Calculated properties

We ran PBE+U on cubic PbHfO3 (space group Pm-3m) and found that its calculated smallest direct gap is 2.478 eV. As measured, PbHfO3 (perovskite, Pbam) has a band gap of 3.4 eV (optical measurement).

When Cu2BrI (space group P3m1) is calculated with HSE03, the calculated smallest direct gap is 1.982 eV.

We ran HSE06@PBE on cubic Ba2BiTaO6 (uniaxial strain ∥ [001]: +0.75%) and found that its calculated smallest direct gap is 3.851 eV. As measured, Ba2BiTaO6 (R-3) has a band gap of 3.2 eV (film, 40 nm, optical absorption).

When GaAlSb2 (space group P-4m2) (uniaxial strain ∥ [110]: +3%) is calculated with LDA, the calculated smallest direct gap is 0.426 eV.

We ran LDA on hexagonal LaCl3 (-1.6% isotropic strain within the (0001) plane) and found that its calculated smallest direct gap is 4.073 eV. Experiment gives unstrained LaCl3 (P63/m) a band gap of 7.0 eV.

When SnSi4C5 (space group Imm2) is calculated with mBJ, the calculated smallest direct gap is 1.758 eV.

When Ba2ZrSnO6 (space group Fm-3m) (at the lattice parameters of Ba2TiSnO6) is calculated with PBE0, the calculated smallest direct gap is 7.079 eV. When unstrained BaZr0.5Sn0.5O3 (alloy, Pm-3m) is measured, the band gap is 4.2 eV (UV-vis diffuse reflectance at room temperature).

When wurtzite ZnO (space group P63mc) (+0.5% uniaxial strain along [0001]) is calculated with HSE06@PBE, the calculated smallest direct gap is 2.435 eV. Experiment gives unstrained ZnO (P63mc) a band gap of 3.2 eV (300 K).

When CuAu-type InGaP2 (-1% isotropic strain within the (001) plane) is calculated with HSE06@PBE, the calculated smallest direct gap is 1.533 eV. As measured, unstrained Ga0.5In0.5P (alloy, F-43m) has a band gap of 1.9 eV (298 K, direct, random alloy (disordered Ga/In)).

We ran LAK on NaBiHf2O6 (space group I-42m) and found that its calculated smallest direct gap is 3.023 eV.

We ran HSE03 on YGaSc2In2N6 (space group C2) (at 2 GPa) and found that its calculated smallest direct gap is 2.579 eV.

When SnO2 (space group P6_222) (at the lattice parameters of TiO2) is calculated with HSE03, the calculated smallest direct gap is 3.656 eV. As measured, unstrained SnO2 (rutile, P42/mnm) has a band gap of 3.5 eV.

We ran HSE06@PBE on LaAlO3 (space group P3m1) and found that its calculated smallest direct gap is 4.021 eV. Experimentally, LaAlO3 (R-3c) has a band gap of 5.6 eV (single crystal, optical measurement).

We ran WC on a 2D slab of GeBiSbSe4 and found that its calculated smallest direct gap is 1.010 eV.

We ran HSE06@PBE on GeSi2N4 (space group P2_1/m) (+1.5% isotropic strain within the (001) plane) and found that its calculated smallest direct gap is 5.258 eV.

When Mo2SSe3 (space group P3m1) (+1.5% isotropic strain within the (0001) plane) is calculated with PBE, the calculated smallest direct gap is 1.039 eV.

We ran HSE06 on Sn4S7Se (space group R3m) (+3.6% biaxial strain in the (0001) plane) and found that its calculated smallest direct gap is 1.564 eV.

When GaAl3N4 (space group P3m1) (at the lattice parameters of InAl3N4) is calculated with GW (G0W0@PBEsol), the calculated smallest direct gap is 3.806 eV. When Al0.75Ga0.25N (alloy, wurtzite, P63mc) is measured, the band gap is 5.25 eV (film, 300 K, deep-UV photoluminescence).

When a 2D slab of WMoS3Se is calculated with PBEsol, the calculated smallest direct gap is 1.593 eV.

When a 2D slab of Bi2Sb2STe5 is calculated with HSE06@PBE, the calculated smallest direct gap is 1.403 eV.

We ran GW (G0W0@PBE) on Pb2ZrHfSe6 (space group Cm) and found that its calculated smallest direct gap is 2.157 eV.

We ran PW91 on a 2D slab of ZrTi2SnS8 and found that its calculated smallest direct gap is 0.496 eV.

We ran HSE06@PBE on Ba2AgSb (space group Fm-3m) (+1% isotropic strain within the (110) plane) and found that its calculated smallest direct gap is 0.947 eV.

When ZrCoBi (space group F-43m) (uniaxial strain ∥ [110]: -0.75%) is calculated with r²SCAN, the calculated smallest direct gap is 1.877 eV.